First-principles data

| formula | symmetry | system | method | remark | result | measured |
|---|---|---|---|---|---|---|
| Cr₂NPtW | P4/mmm, #123 | - | hybrid DFT (HSE06) | - | V/N 13 Å3/atom | - |
| Li2TlNbO4 | I-42m | - | DFT (PBEsol) | - | calculated lowest direct bandgap 3.210 eV | - |
| FeP₂RuSr | I4̄m2, #119 | - | DFT (LDA) | - | mean density of states in a window of roughly ±0.2 eV centred on E_F 0.438 states/eV per atom | - |
| C26H10F4S4 | P21/c | at 2 GPa | r2SCAN+rVV10 | - | calculated lowest direct bandgap 2.160 eV | - |
| C12H8AuN5O3 | C2 | - | HSE06+D3(BJ) | - | calculated energy gap 2.4 eV | - |
| Br₂FeH₄O₂ | C2/m, #12 | - | DFT (r2SCAN) | - | formation energy per atom -1.0 eV/atom | - |
| cubic antiperovskite OSiSr₃ | - | - | hybrid DFT (HSE06) | - | V/N 26 Å3/atom | OSiSr3 (Pnma): volume = 25.54 Å³/atom (diffraction) |
| FeS₃U | Cmcm, #63 | +0.8% [001] uniaxial strain | DFT (LDA) | - | V/N 16 Å3/atom | - |
| Cs₂HgSe₂ | C2/m, #12 | (001) plane strained biaxially by -1.2% | DFT (PBEsol) | - | V/N 41 Å3/atom | unstrained Cs2HgSe2 (Pbam): volume = 39.83 Å³/atom (100 K, diffraction) |
| FrHgLiSe₂ | I4̄m2, #119 | - | DFT (PBEsol) | - | elastic tensor component C13 16.11 GPa; elastic tensor component C33 35.23 GPa; elastic tensor component C44 14.54 GPa; optical transition energy (median) 4.529 eV; Poisson's ratio (Voigt–Reuss–Hill average) 0.252; polycrystalline longitudinal sound velocity 2.555 km s⁻¹ | - |
| Hf₃PtS₂Se₆ | P2/m, #10 | - | rev-vdW-DF2 | - | formation energy per atom -1.1 eV/atom | - |
| Cd₂Li₂RbTe₄Tl | C222, #21 | - | TASK | - | m_e* 0.55 m_e | - |
| BaLa₂MnS₅ | I4/mcm, #140 | in the ferromagnetic phase | PBE0 | - | calculated energy gap 2.6 eV | - |
| Li₂MoSe₄ | Fd3̄m, #227 | - | vdW-DF-C09 | - | formation energy per atom -0.6 eV/atom | - |
| O₈P₂SrTi | C2/c, #15 | - | SevenNet-0+D3(BJ) (machine-learned potential) | - | V/N 13 Å3/atom | volume = 12.90 Å³/atom (293 K, diffraction) |
| C₂Cr₃N₂Ti₅ | C2, #5 | - | hybrid DFT (HSE06) | doubtful | calculated energy gap 0.0 eV | - |